DFT results

r²SCAN gives a La4O9Sr3(22-1) slab (#9) a surface energy of 0.9 J/m^2.

r²SCAN gives GdInPd (#189) an atomic volume of 22 Å³/atom.

HSE predicts that Mg3MnTe4 (I-42m) has a calculated lowest direct bandgap of 3.21 eV.

r²SCAN+rVV10 gives interstitial F in Hg2CdTe2S (Cmc21) a ΔV on adding one F atom of -3.4 Å^3 and a net cell magnetic moment change ΔM for one added F atom of 0.00 μ_B.

HSEsol predicts that Ag7Br48Cs16MgNd8 (#225) has a formation energy from the elements of -1.7 eV per atom.

G0W0 from r²SCAN predicts that rhombohedral aluminum carbide has a calculated Eg (G0W0) of 2.41 eV. In experiments on it, the band gap is 2.3 eV (single crystal, optical absorption).

r²SCAN+U predicts that O3SmV (#62) has a bulk elastic modulus of 198 GPa.

HSE gives Bi3LaS6 (#11) a calculated band gap Eg of 2.0 eV.

r²SCAN gives OsTi8W2 (#12) (remark: the magnetic order is undecided) a maximum local magnetic moment of 0.30 μ_B, a μ_0M_s of 0.00 T, an absolute spin polarisation at the Fermi level of 0.00 % and an energetic preference for ferromagnetism over the lowest-lying alternative ordering of -3 meV per magnetic atom.

r²SCAN+rVV10 predicts that a CuKSc2Se4(110) slab (#63) has a surface energy of 0.6 J/m^2.

r²SCANh gives Ba8CaO48Sr7Ti16 (#107) an atomic volume of 12 Å³/atom.

RPBE predicts that A15 GaNb3 (#223) (remark: +1.43 eV and +1.88 eV on other faces) has a hydrogen adsorption energy minus nitrogen adsorption energy calculated with the RPBE functional of 1.683 eV.

r²SCAN+rVV10 gives CaCuPd (#62) a formation energy from the elements of -0.4 eV per atom.

r²SCAN predicts that Al3Co2La3 (#12) has a current spin polarization P (majority minus minority) of 0.00 %, a minimum plasma energy ħω_p over all directions of 1.86 eV, a maximum directional plasma frequency ωp,max of 2.70 eV, an electron mean free path–resistivity product λρ_0 of 28.7 10⁻¹⁶ Ω m², a ρλ along the best axis of 22.3 10⁻¹⁶ Ω m² and a ρ0λ along the worst transport axis of 43.4 10⁻¹⁶ Ω m².

r²SCAN+rVV10 predicts that beryllium carbide (#225) has a bulk elastic modulus of 208 GPa.

r²SCAN+rVV10 gives AgZn2BO4 (Pmn21) a magnetization M of 0.0 μB per atom.